First-principles data

1. Hf4VC5 (space group R-3m): DFT (PBE) density of states within about 0.2 eV of the Fermi level 0.285 states/eV per atom
2. Nb3C2 (space group No. 62): MACE-MPA-0 (machine-learned potential) bulk modulus 249 GPa
3. ordered Mg0.5Zn0.5Se (space group No. 156), biaxial ε∥ = -1.6%, (0001) plane: vdW-DF-cx volume 24.7 Å³ per atom
4. ordered Ba0.5Sr0.5MnO3 (space group No. 123): DFT (PBE) (remark: not the ground state) volume 12.1 Å³ per atom
5. ScPd5 (space group F-43m): optB88-vdW density of states within about 0.2 eV of the Fermi level 0.816 states/eV per atom
6. PbBiO2Cl (space group No. 63): DFT (PBE) volume 20.4 Å³ per atom; vs experiment: volume 19.49 Å³/atom (diffraction)
7. TaSnS2Se2, two-dimensional structure: DFT-LDA density of states within about 0.2 eV of the Fermi level 0.414 states/eV per atom
8. ordered Ta0.8Nb0.2N (space group No. 38): DFT (PBEsol) longest distance from Nb to its first shell of neighbours 2.234 Å